Calculated properties

Formula, Space group, Case, Theory, Remark, Result, experimental value
orthorhombic PdSe2, Pbca, -, OFR2, -, lattice constant a 5.754 Å; lattice constant b 5.882 Å; lattice constant c 7.725 Å, "a = 5.77, b = 5.91, c = 7.73 Å (orthorhombic puckered pentagonal layered, single crystal, 300 K, Pbca setting, single-crystal X-ray diffraction, on the paper's own axes)"
layered perovskite La2O7Ti2, P21, -, r2SCAN0, -, formation energy -3.73 eV per atom, -
sulvanite (Cu3S4V), -, based on the r2SCAN crystal structure, LC-ωPBE, -, calculated least direct gap 6.99 eV, -
O3Pb2, P21/c, -, GGA-PBEsol, -, lattice constant a 7.570 Å; lattice constant b 5.674 Å; lattice constant c 7.820 Å; cell angle β 112.89 degrees, -
Ba3Ta2Se9, P21/c, -, LAK, -, formation energy -1.45 eV per atom, -
antifluorite Mg2Sn, Fm-3m, -, LAK, -, isotropic shear modulus 33.2 GPa; isotropic Young's modulus 79.2 GPa; isotropic Poisson's ratio 0.195; elastic constant C11 79.6 GPa; elastic constant C12 25.1 GPa; elastic constant C13 25.1 GPa, "shear modulus 34.2 GPa (single crystal, isotropic average of measured single-crystal elastic constants), C11 82.4 GPa (300 K), C12 20.8 GPa (sound velocities)"
olivine Cd2GeO4, -, -, BLYP, -, formation energy -1.39 eV per atom, -
TlCuSe2, I-42d, -, RPBE, -, lattice constant a 6.049 Å; lattice constant c 12.201 Å, "a = 5.83, c = 11.6 Å (chalcopyrite, 298 K)"
perite (BiClO2Pb), -, -, r2SCAN+D4, -, volume 19.4 Å³ per atom, volume 19.49 Å³/atom (diffraction)
P-phase NaNbO3, Pbcm, on the r2SCAN structure, G0W0 from r2SCAN, -, calculated band gap 4.19 eV, band gap 3.28 eV (approximate)
CCr2Ge MAX phase, -, -, vdW-DF2, in its own antiferromagnetic order, net magnetic moment 0.00 μB per atom, -
spinel LiO4Ti2, -, -, r2SCAN+D3, "the same as without the splitting, since it is a metal in r²SCAN+D3", highest phonon at Γ with LO-TO splitting 645 cm⁻¹, -
orthorhombic AlGdO3, -, -, B3LYP, -, spin moment of Gd 6.87 μB, "ordered moment 6.1 μB (for Gd, below 0.83 of the Néel temperature, neutron diffraction)"
B11Li6O22Rb5, C2, -, HSE06+D3, -, calculated least direct gap 6.38 eV, -
alpha-BeH2, Ibam, -, r²SCAN, -, lattice constant a 4.107 Å; lattice constant b 8.961 Å; lattice constant c 7.641 Å, "a = 4.16, b = 9.082, c = 7.707 Å (diffraction, on the paper's own axes)"
YCrO4, I41/amd, -, r2SCAN0, in its own antiferromagnetic order, net magnetic moment 0.00 μB per atom, -
alpha-Sn, Fd-3m, -, AM05, without LO-TO splitting, highest zone-center phonon frequency 179 cm⁻¹, "Sn (alpha-Sn, diamond structure, Fd-3m): highest zone-centre phonon 197 cm⁻¹ (film, Raman spectroscopy)"
half-Heusler HfCoSb, F-43m, -, GGA-PBEsol, -, volume 17.9 Å³ per atom, -
B6Ca, Pm-3m, -, vdW-DF3-opt2, -, formation energy -0.41 eV per atom, formation enthalpy -28.6 kcal/mol (298 K)
ZrGeO4, I41/a, -, r²SCAN, -, isotropic shear modulus 97.6 GPa; isotropic Young's modulus 256 GPa; isotropic Poisson's ratio 0.313; elastic constant C11 421 GPa; elastic constant C12 180 GPa; elastic constant C13 140 GPa, -
tetragonal ADA (AsH6NO4), -, -, vdW-DF3-opt2, -, formation energy -0.94 eV per atom, "formation enthalpy -1059.8 kJ/mol (single crystal, 298.15 K)"
cubic O3SrTi, Pm-3m, -, r2SCAN+D3, -, elastic constant C33 364 GPa; elastic constant C44 124 GPa; elastic constant C66 124 GPa, "C44 123.6 GPa (single crystal, 293 K, ultrasonic)"
vacancy-ordered double perovskite Cs2TeBr6, Fm-3m, -, rev-vdW-DF2, -, calculated band gap 1.85 eV, optical gap 2.2 eV (optical)
Ga2S5Sn2, Pna21, -, revPBE+D3, -, formation energy -0.65 eV per atom, -